With HSE, we obtain for Rb2PbTe2 (Ibam) a theoretical largest eigenvalue gap in the neighborhood of the Fermi level of 1.910 eV and a theoretical energy gap between occupied and unoccupied states of 1.910 eV.

Calculations on Fr2NaFeCl6 (Fm-3m) with TASK yield a theoretical largest eigenvalue gap in the neighborhood of the Fermi level of 2.061 eV and a theoretical energy gap between occupied and unoccupied states of 2.061 eV.

Calculations on the point defect V_{K}⁰ (8-fold site) in tetragonal K₃CrO₈ (I4̄2m, tetragonal) (24 atoms per supercell) with SCAN (remark: doubtful: the moment doesn't fit the electron count, so bands are partly filled on this k-mesh) yield a total spin moment ms of the cell of 2.809 μB and a largest atomic spin magnetic moment of 1.229 μB.

With GGA-PBEsol, we obtain for the (1 0 0) surface of tetragonal Y₂HfGa₂ (P4/mbm, tetragonal) (thickness t = 10.9 Å) a specific surface energy of 1.72 J m-2.

Calculations on tetragonal CrFe₅Al₄ (P4/mmm, tetragonal) with GGA-PBEsol yield a lattice parameter along the a axis of 2.811 Å and a c of 14.26 Å.

With HSE, we obtain for the point defect Ti_{Ca} in ilmenite-type calcium tin oxide (1 in every 8 substituted) a theoretical largest eigenvalue gap in the neighborhood of the Fermi level of 4.301 eV, a theoretical energy gap between occupied and unoccupied states of 0.365 eV, a total spin moment ms of the cell of 2 μB and a largest atomic spin magnetic moment of 1.480 μB. In the lab, undoped CaSnO3 (R-3) shows a band gap of 4.4 eV (powder, optical absorption).

With GGA-PBEsol, we obtain for Ru2Cu7Al3 (P3m1) a density of states within about 0.4 eV of the Fermi energy of 0.503 states/eV per atom, a G_VRH of 41.58 GPa, a modulus of elasticity (Hill average) of 115.3 GPa, an elastic constant C11 of 293.5 GPa, an elastic constant C12 of 121.8 GPa and an elastic constant C13 of 97.21 GPa.

With r2SCAN+D3(BJ), we obtain for a two-dimensional (2D) nanosheet of monoclinic CuSe₂Cl (P2₁/c, monoclinic) (2-layer) a cleavage energy Ecl of 0.34 J m-2.

With GGA-PBEsol, we obtain for the point defect Fe_{Co} (site 1 of 2) in tetragonal Mn₂IrCo₂PtAl₂ (P4̄m2, tetragonal) (1 in every 8 substituted) a substitutional energy of 0.37 eV.

Calculations on the point defect Fe_{Ga} in α-silver gallium oxide (R3̄m, rhombohedral) (1 in every 13 substituted) with r²SCAN yield a substitutional energy of 1.34 eV.

With r2SCAN+D3(BJ), we obtain for a two-dimensional (2D) nanosheet of rhombohedral NpO₂F₂ (neptunyl(VI) fluoride) (R3̄m, rhombohedral) (1L) (remark: doubtful) a work function φ of 7.43 eV.

Calculations on tetragonal SrAgAl₃Ga₃ (P4mm, tetragonal) with rMS-RPBEl yield a density of states within about 0.4 eV of the Fermi energy of 0.265 states/eV per atom and an E_mix (ref. SrAgAl₆ and SrAgGa₆, both P4/mmm) of -10.95 meV atom⁻¹.

With GGA-PBEsol, we obtain for tetragonal Mn₂IrCo₂PdGa₂ (P4̄m2, tetragonal) a V/N of 12.6 Å^3/atom.

With GGA-PBEsol, we obtain for trigonal TlCdCrCl₆ (P312, trigonal) an elastic constant C33 of 20.35 GPa, an elastic constant C44 of 8.75 GPa, a largest atomic spin magnetic moment of 2.725 μB, a νH of 0.338, a polycrystalline longitudinal elastic wave velocity vl of 2.879 km s⁻¹ and a transverse sound velocity vt of the polycrystalline aggregate of 1.426 km s⁻¹.

With r2SCAN+rVV10, we obtain for the point defect Niᵢ⁰ in monoclinic NiNb₂S₆ (C2/m, monoclinic) (27 atoms per supercell, pure elements as reference) a defect formation energy of -0.33 eV.

With r²SCAN, we obtain for a neutral Ru vacancy in Ru3Te8 (R-3) (33-atom cell) an average outward relaxation of the first-neighbor shell around the defect of 0.089 Å and a largest atomic shift in the host crystal of 0.523 Å.

With r²SCAN, we obtain for the (001) surface of BaIrAs2 (Cmcm) (4.5 Å film) a density of states within about 0.2 eV of the Fermi energy of 0.502 states/eV per atom.

Calculations on the (100) surface of Mg2Ga2Al3 (C2/m) (9.5 Å film) with HSE (remark: doubtful: it includes the strain energy of another functional's geometry) yield a specific surface energy of 0.72 J m-2.

Calculations on the (1 1 0) surface of tetragonal CaMgLaAg (P4mm, tetragonal) (thickness t = 8.0 Å) with mBEEF (remark: doubtful: it includes the strain energy of another functional's geometry) yield a specific surface energy of 0.71 J m-2.

With r²SCAN, we obtain for F substituting for O in Ba2CdPoO6 (Fm-3m) (1 in 24) a theoretical largest eigenvalue gap in the neighborhood of the Fermi level of 1.620 eV and a theoretical energy gap between occupied and unoccupied states of 0.000 eV.

With LDA, we obtain for the point defect In_{Al} in tetragonal LaYAl₂ (P4/mmm, tetragonal) (1 in every 16 substituted) a density of states within about 0.4 eV of the Fermi energy of 0.524 states/eV per atom.

Calculations on orthorhombic ordered Sn₀.₁Ge₀.₉ (Imm2, orthorhombic) with GGA-PBEsol (remark: doubtful: it relaxed to a cell whose proportions differ from the given one's by over 8%) yield a density of states within about 0.4 eV of the Fermi energy of 0.055 states/eV per atom.

Calculations on the (1 0 1) surface of tetragonal Cr₂Fe₅ (I4/mmm, tetragonal) (thickness t = 8.4 Å) with r²SCAN (remark: doubtful) yield a specific surface energy of 2.42 J m-2.

Calculations on a neutral F vacancy in Ba2CuO2F2 (I4/mmm) (35-atom cell) with HSE yield a density of states within about 0.4 eV of the Fermi energy of 0.074 states/eV per atom.

Calculations on orthorhombic Si₂CSn (Fmm2, orthorhombic) with HSE (remark: doubtful) yield an effective mass of electrons of 0.19 m₀.

With mTASK, we obtain for tetragonal Nb₄NiAs (P4/mcc, tetragonal) a theoretical bandgap energy of 0.00 eV.

Calculations on the point defect V_{Sb}⁰ in monoclinic ordered AlAs₀.₈Sb₀.₂ (Cm, monoclinic) (50 atoms per supercell) with HSE12 yield a theoretical largest eigenvalue gap in the neighborhood of the Fermi level of 0.840 eV, a theoretical energy gap between occupied and unoccupied states of 0.840 eV, a total spin moment ms of the cell of 1 μB and a largest atomic spin magnetic moment of 0.071 μB.

With GGA-PBEsol, we obtain for Sc8Hf2Zr (P-1) (remark: doubtful: it relaxed to a cell whose proportions differ from the given one's by over 8%) a ΘD (elastic) of 289.5 K.

Calculations on Zn substituting for In in MgSc2In (P4/mmm) (1 in 8) with r²SCAN (remark: doubtful: the average over energy may be far from the value at the Fermi level itself, and can even change the other way) yield a density of states within about 0.4 eV of the Fermi energy of 0.794 states/eV per atom.

Calculations on the (1 0 1) surface of tetragonal NbPd₂Al₃ (P4/mmm, tetragonal) (thickness t = 8.5 Å) with HSE (remark: doubtful: it includes the strain energy of another functional's geometry) yield a specific surface energy of 1.92 J m-2.

With HSE, we obtain for orthorhombic Mg₂GaPN₄ (Pmn2₁, orthorhombic) a lattice parameter along the a axis of 6.137 Å, a b-axis lattice constant of 5.628 Å, a c of 5.072 Å, a crystal density of 3.893 g/cm3, a nearest-neighbor distance averaged over all atoms of 1.777 Å and a mean interatomic distance between magnesium and its 4 nearest neighbouring atoms of 2.059 Å.

Calculations on the point defect Ru_{Fe} in monoclinic FeCo₂NiB₄ (Pm, monoclinic) (1 in every 4 substituted) with r²SCAN yield a lattice parameter along the a axis of 3.920 Å, a b-axis lattice constant of 3.067 Å, a c of 5.176 Å, an avg. dopant–NN distance (7 neighbors) of 2.163 Å and a volume change per atom of 1.926 %.